Computed values

[MACE-MPA-0 (machine-learned potential)] Co₂PdNi (R-3m), under biaxial strain of -3% in the (0001) plane: average volume per atom = 12 Å3/atom
[GGA-PBE] FeCoB (Ima2), -2% biaxial strain in the (001) plane: average volume per atom = 9 Å3/atom
[PBE+D3(BJ)] InGaS₂ (P-6m2): average volume per atom = 24 Å3/atom
[GGA-PBE] Hf₃P₂S₃ (P-62m), under biaxial strain of -4.5% in the (0001) plane: average volume per atom = 18 Å3/atom
[PET-OMat-S+D3(BJ) (machine-learned potential)] LaAgSeTe (R3m): average volume per atom = 28 Å3/atom
[GGA-PBEsol] shandite Co₃Sn₂S₂, AFM stacking of FM (0001) layers: average volume per atom = 15 Å3/atom; vs experimental value: Co3Sn2S2 (R-3m): volume 15.54 Å³/atom (diffraction)
[DFT-LDA] MgCd₄Se₂Te₃ (I-4m2), uniaxial strain ε = +1.5% along [110]: average volume per atom = 31 Å3/atom
[GGA-PBEsol] Li3Pt (Fm-3m) (remark: doubtful): average volume per atom = 14 Å3/atom
[MACE-MPA-0 (machine-learned potential)] Mg₂Ni (P6₂22), at 20 GPa: average volume per atom = 14 Å3/atom
[GGA-PBE] GeSi₃ (Fmm2), uniaxial strain ε = -1.5% along [001]: average volume per atom = 22 Å3/atom
[DFT-LDA] FeB-type TiSi: average volume per atom = 14 Å3/atom
[GGA-PBEsol] Ga₃PBi₂ (Imm2): average volume per atom = 27 Å3/atom
[GGA-PBEsol] Te₂MoO₉ (Cmmm): average volume per atom = 15 Å3/atom
[GGA-PBE] WC-type NbN: average volume per atom = 11 Å3/atom; vs experimental value: volume 10.44 Å³/atom (diffraction)
[GGA-PBEsol] Ge₃ZrSn₂O₉ (Cmmm): average volume per atom = 14 Å3/atom
[r2SCAN meta-GGA] WMoC (R3m): average volume per atom = 12 Å3/atom